HfZr2TiO8 (P-42m), +1.5% biaxial strain in the (001) plane by PBEsol (remark: doubtful) => directional harmonic mean hole mass ⟨1/m_h*⟩⁻¹ 2.304 mₑ
Y2Sc2InN5 (yttrium scandium indium nitride) (I4/mmm) by PET-OMAD-S (machine-learned potential) => elastic stiffness constant C44 122.1 GPa, VRH Poisson's ratio 0.218, v_L (polycrystal) 7.575 km s⁻¹, polycrystalline shear wave velocity 4.550 km s⁻¹, elastic Debye temperature θ_D 640.9 K
AlTaSe2Te2, two-dimensional crystal, +1.5% uniaxial strain along a shortest lattice vector by PBEsol => in-plane strain perpendicular to the loading direction -0.380 %
InAlO3 (R-3c) by HSE06 => theoretical direct gap E_g,dir 3.751 eV
wurtzite AlN (P63mc), +2.4% uniaxial strain along [0001] by SevenNet-0 (machine-learned potential) => cell volume per atom 10.8 A^3/atom [measured: unstrained AlN (P63mc): volume = 10.43 Å³/atom (diffraction)]
LuGdNi8B2 (lutetium gadolinium nickel boride) (P6/mmm) by PBE+U => largest single-site spin moment (m_max) 6.900 μ_B
SnGe2Sb2Te6 (R3m) by r2SCAN+rVV10 => lattice parameter a 4.257 Å, c-axis lattice parameter 64.56 Å, volumetric mass density 6.260 g/cm3, mean NN distance 2.940 Å
GeSn2N4 (P2_1/m), -2% uniaxial strain along [001] by PBEsol => theoretical direct gap E_g,dir 0.587 eV
Si2GeO6 (C222), at 20 GPa by PET-OMAD-S (machine-learned potential) => cell volume per atom 9.8 A^3/atom
wurtzite aluminum antimonide by PBE => cell volume per atom 30.1 A^3/atom [measured: AlSb (F-43m): volume = 28.86 Å³/atom (diffraction)]
TaWN2 (tantalum tungsten nitride) (Cm), +0.8% biaxial strain in the (001) plane by MACE-MPA-0 (machine-learned potential) => cell volume per atom 12.1 A^3/atom
PtZrTiS6 (platinum zirconium titanium sulfide), two-dimensional crystal, +0.75% biaxial strain in its plane by GFN1-xTB (tight binding) => directional harmonic mean hole mass ⟨1/m_h*⟩⁻¹ 0.700 mₑ, strain energy 0.819 meV per atom, mean in-plane 2D stress (positive = tensile) 0.475 N/m
defect chalcopyrite zinc thiogallate by r2SCAN+D3(BJ) => theoretical VBM–CBM gap 2.96 eV
Li4AsH (I4_1/a) by PBEsol => effective mass of electrons 0.30 mₑ
Sr2GeSi2O8 (P4bm) by PBE => theoretical direct gap E_g,dir 3.392 eV
cubic CsSnBr3 (Pm-3m) by HSE06@PBE => theoretical direct gap E_g,dir 1.244 eV
SrTaNb2O6 (strontium tantalum niobium oxide) (Amm2) by PBE => DOS near E_F (about ±0.2 eV) 0.303 states/eV per atom
In2GaP3 (indium gallium phosphide) (P3m1) by PBEsol => volumetric mass density 4.599 g/cm3, mean NN distance 2.447 Å, lattice parameter a 4.053 Å, c-axis lattice parameter 9.958 Å, average distance from the P site to its 4 nearest neighbors 2.486 Å
magnesium tin nitride (MgSnN2) (P3m1) by RPBE => lowest zone-centre optic mode frequency (negative when imaginary) 124.9 cm-1
ScCu2InO4 (C2/m), +3% biaxial strain in the (010) plane, other dimensions held by PBEsol (remark: doubtful) => directional harmonic mean hole mass ⟨1/m_h*⟩⁻¹ 4.045 mₑ
perovskite yttrium scandate, +4.5% biaxial strain in the (001) plane by MACE-MPA-0 (machine-learned potential) => strain energy 41.59 meV per atom, average in-plane stress (tensile positive) 11.03 GPa
BaSe3 (P-421m), +3% uniaxial strain along [100] by PET-OMat-S (machine-learned potential) => strain energy 1.910 meV per atom, applied uniaxial stress (σ > 0 for tension) 0.677 GPa
ZrWN2 (zirconium tungsten nitride) (P-3m1) by SCAN => DOS near E_F (about ±0.2 eV) 0.264 states/eV per atom
HfTiS2Se2, two-dimensional crystal, +1.6% biaxial strain in its plane by PET-OMat-S (machine-learned potential) => strain energy 4.946 meV per atom, mean in-plane 2D stress (positive = tensile) 1.275 N/m
InAlSb2 (R3m), -1% uniaxial strain along [0001] by PBEsol (remark: doubtful: the gap is so narrow that the bands may be inverted) => directional harmonic mean hole mass ⟨1/m_h*⟩⁻¹ 0.043 mₑ
Hf5CN4 (I4/mmm), -1.5% uniaxial strain along [110] by PBEsol => DOS near E_F (about ±0.2 eV) 0.277 states/eV per atom
ZrTi3O8 (P-4m2), -2.4% biaxial strain in the (001) plane by PBE => theoretical VBM–CBM gap 2.29 eV
BST50 (BaSrTi2O6) (P4mm), +1.2% uniaxial strain along [100] by PBE (remark: without LO-TO splitting) => highest Γ-point phonon frequency 767 cm-1
HfTi2MoSi8 (hafnium titanium molybdenum silicide) (Pm) by PBEsol => DOS near E_F (about ±0.4 eV) 0.441 states/eV per atom
Rb2CrW3O12 (rubidium chromium tungsten oxide) (C2/m) by PBE+U => magnetic moment 0.11 μB/atom
cubic zinc sulfide by revPBE => directional harmonic mean hole mass ⟨1/m_h*⟩⁻¹ 0.380 mₑ [measured: hole mass = 0.59 m_e (zincblende, 300 K)]
Cs2Tl2I3Cl3 (R3m), +1% biaxial strain in the (0001) plane by HSE06@PBE => theoretical direct gap E_g,dir 1.771 eV